First-principles data

Ni in Fm-3m, +1.5% shear strain between [110] and [001]
functional: PBE
net magnetic moment: 0.62 μB per atom
experimental value: unstrained Ni (fcc, Fm-3m): saturation moment per atom = 0.61 μB (0 K)

TiMo2ReS8 in P3m1, (0001) in-plane biaxial strain of +3%
functional: LDA
largest spin moment on one atom: 0.000 μB

InGa3O6 in R3, (0001) in-plane biaxial strain of -2%
functional: PET-OMAD-S (machine-learned potential)
energy relative to the unstrained cell: 10.62 meV/atom
mean in-plane stress, positive in tension: -8.271 GPa

TaSbCl in P3m1
functional: vdW-DF-cx
density of states within about 0.2 eV of the Fermi level: 0.427 states/eV per atom
mean Fermi velocity: 5.315 10⁵ m/s

Sr3HfTi2O9 in P4/mmm, -0.5% biaxial strain in the (100) plane
functional: PBEsol
volume: 12.4 Å³ per atom

NbP in I41md, +2.25% biaxial strain in the (001) plane
functional: PBE
remark: without LO-TO splitting
highest zone-center phonon frequency: 375 cm⁻¹
experimental value: unstrained NbP (non-centrosymmetric body-centred tetragonal (NbAs type), I41md): highest zone-centre phonon = 389.2 cm⁻¹ (single crystal, 300 K, polarized micro-Raman)

Ti4Mo2CN in P-3m1
functional: PET-MAD-S 1.6 (machine-learned potential)
formation energy: -0.72 eV per atom

Mg2SnSiO6 in Cm
functional: GW (G0W0@PBE)
computed band gap: 4.53 eV

W2Mo2S7Se in Pm, -2.4% biaxial strain parallel to (001), zero out-of-plane strain
functional: vdW-DF2
hole mass (harmonic mean over directions): 0.873 m_e

ZrTaC2 in P-3m1
functional: PBEsol
volume: 11.8 Å³ per atom

Ba2Cu2PSb in P-6m2, +2% biaxial strain in the (0001) plane
functional: PBEsol
energy relative to the unstrained cell: 6.295 meV/atom
mean in-plane stress, positive in tension: 1.935 GPa

Mg2GaAl3O8 in Cm, -0.75% uniaxial strain along [010]
functional: PBEsol
mean electron effective mass: 0.33 electron masses

SrAlP in P4/nmm
functional: PBE
density of states within about 0.2 eV of the Fermi level: 0.212 states/eV per atom

Ba2SrZr3O9 in P4/mmm
functional: vdW-DF-cx
remark: doubtful
hole mass (harmonic mean over directions): 1.259 m_e

HfMg2 in Fd-3m
functional: MACE-MPA-0 (machine-learned potential)
lowest optical phonon at the zone centre (negative if imaginary): 64.83 cm⁻¹

SnZrO3 in R3m, (0001) in-plane biaxial strain of -0.5%
functional: PBE+D3(BJ)-ATM
energy relative to the unstrained cell: 0.603 meV/atom
mean in-plane stress, positive in tension: -1.323 GPa

anti-CdI2-type dititanium oxide in P-3m1, (0001) in-plane biaxial strain of +1%
functional: LDA
volume: 11.7 Å³ per atom

InGaSTe in Pmn21, +3% uniaxial strain along [100], other dimensions held
functional: HSE06@PBE
computed smallest direct gap: 1.394 eV

LiNiGaCl6 in P-31c
functional: MACE-MPA-0 (machine-learned potential)
remark: not the ground state
lowest optical phonon at the zone centre (negative if imaginary): 71.02 cm⁻¹

HfSSe, 2D sheet, biaxially strained in plane by +2.4%
functional: MACE-MPA-0 (machine-learned potential)
remark: without LO-TO splitting
highest zone-center phonon frequency: 276 cm⁻¹

titanium carbide in P6_3/mmc, under an applied pressure of 10 GPa
functional: r2SCAN+rVV10
density of states at the Fermi level: 0.134 states/eV per atom

TiSiN2O in P2_1, (001) in-plane biaxial strain of +1.5%
functional: r2SCAN
energy relative to the unstrained cell: 3.325 meV/atom
mean in-plane stress, positive in tension: 2.752 GPa

LiSbTe2 in Pmma
functional: PBEsol
density of states within about 0.4 eV of the Fermi level: 0.222 states/eV per atom
energy relative to the P-3m1 order: 49.59 meV/atom

Zn2SeTe in P3m1, +2% biaxial strain in the (10-10) plane
functional: PBE
energy relative to the unstrained cell: 5.543 meV/atom
mean in-plane stress, positive in tension: 1.760 GPa